SnGeS3 (P21/c)
functional: PBE0
volume: 28 Å3/atom
measured: volume = 24.47 Å³/atom (diffraction)

RbPSe6 (Pca21)
functional: HSEsol
volume: 29 Å3/atom
measured: volume = 28.92 Å³/atom (293 K, diffraction)

zirconium sulfide (ZrS3) (P21/m)
functional: r2SCAN-L
volume: 22 Å3/atom

SbO2 (Pna21)
functional: HSE06+D3
volume: 13 Å3/atom
measured: volume = 12.90 Å³/atom (diffraction)